First-principles data

With PET-MAD-S 1.6 (machine-learned potential), we obtain for PbCd3Te4 (R3m) (remark: without LO-TO splitting) a top zone-centre optical mode of 153 cm-1.
As measured, InN (F-43m) has a highest zone-centre phonon of 457 cm⁻¹ (film, Raman scattering). With PBE+D3, we obtain for indium mononitride (InN) (No. 216) (remark: without LO-TO splitting) a top zone-centre optical mode of 442 cm-1.
Calculations on CuPt₅Mn₆ (No. 47) with GGA-PBE yield a d_max from Pt to its first coordination shell of 3.017 Å.
With MACE-MPA-0 (machine-learned potential), we obtain for GaIn₂Sb₃ (No. 156) a stiffness matrix element C44 of 16.34 GPa, a ν (Hill average) of 0.305, a H_V (empirical estimate) of 2.912 GPa, a longitudinal wave speed c_L in a polycrystal of 3.564 km/s, a transverse acoustic velocity v_T in polycrystalline form of 1.888 km/s and a Debye temperature Θ_D from the average sound velocity of 193.9 K.
Calculations on ScInGa2S6 (P-3m1) with GGA-PBEsol yield a harmonic average of the effective mass of holes over crystal directions of 0.392 mₑ.
Calculations on CrTm₄Si (No. 124) with GGA-PBE yield an enthalpy of formation of -0.12 eV/atom.
With GGA-PBE, we obtain for GaInO3 (P63/mmc) (on the lattice of ScInO3) a harmonic average of the effective mass of holes over crystal directions of 1.646 mₑ.
Calculations on spinel Rh₂CuS₄ (No. 227) with SCAN (remark: doubtful) yield a D(E) averaged from about 0.4 eV below to about 0.4 eV above E_F of 0.495 states/eV per atom.
With HSE, we obtain for ZnS₂O₅ (No. 60) (in the ZnSe₂O₅ lattice) a computed energy band gap of 4.54 eV.
In experiments on Yb (Fm-3m), the volume is 41.28 Å³/atom (diffraction). With r²SCAN, we obtain for ytterbium (Yb) (No. 225) a V/N of 39.1 Å³ per atom.
With RPBE, we obtain for Hf₂SrBaO₆ (No. 123) (remark: doubtful) a harmonic average of the effective mass of holes over crystal directions of 1.271 mₑ.
In experiments on unstrained SiC (3C, F-43m), the band gap is 2.36 eV (approximate). With GGA-PBEsol, we obtain for 3C-carborundum (No. 216) (biaxially strained by +3% in the (111) plane, cell otherwise fixed) a computed energy band gap of 1.11 eV.